MgAuGa in P6_3/mmc; DFT-PBE; ΔHf: -0.4 eV per atom
ScBeSi in I41md; DFT-r2SCAN; modulus of elasticity in shear: 85 GPa; Young's modulus of elasticity: 200 GPa
Sc8Pt3B6 in Cmmm; DFT-r2SCAN; ΔHf: -0.9 eV per atom
MgRu2Sb in P6_3/mmc; DFT-r2SCAN; V/N: 17 A^3/atom
TiTa2VC4 in I4/mmm; DFT-r2SCAN; ρ: 10.10 g/cc; atomization energy per atom: 7.71 eV per atom; N(EF): 0.28 per eV per atom
K2CoF6 in Fm-3m; r2SCAN+U; V/N: 15 A^3/atom
Mn(OH)3 in Cc; DFT-HSE06; electronic band gap at the HSE06 level: 1.22 eV
B2 TiRu in Pm-3m; DFT-r2SCAN; V/N: 14 A^3/atom [measured: volume 14.47 Å³/atom (diffraction)]
Cs2ReI6 in Fm-3m; DFT-PBE; ρ: 4.88 g/cc; formation energy ΔEcp relative to the most competing phases: 31 meV per atom; atomization energy per atom: 2.63 eV per atom
HfTa2Os4IrB2 in P4/mbm; DFT-PBE; ΔHf: -0.4 eV per atom
Li3LuO3 in R-3; HSEsol; theoretical smallest direct gap: 6.29 eV; ρ: 5.64 g/cc; formation energy ΔEcp relative to the most competing phases: 40 meV per atom
NbSe2Br2 in C2/m; r2SCAN+rVV10; V/N: 26 A^3/atom [measured: volume 25.58 Å³/atom (293 K, diffraction)]
(H3O)Br·H2O in P1; DFT-HSE06; theoretical bandgap energy: 5.3 eV
C4Cl4 in P-1; r2SCAN+rVV10; net magnetization: 0.0 μ_B/atom
cubic perovskite CsEuF3; DFT-r2SCAN; ρ: 5.20 g/cc; formation energy ΔEcp relative to the most competing phases: 19 meV per atom; atomization energy per atom: 4.68 eV per atom; N(EF): 0.13 per eV per atom
Al3CrO6 in R-3; DFT-PBE; net magnetization: 0.0 μ_B/atom